Ba7Sn(BO3)6 (R-3): calculated and measured properties

Volume. Calculations give 14.89 Å³/atom with r2SCAN. Measurements give 14.82 Å³/atom (293 K, diffraction).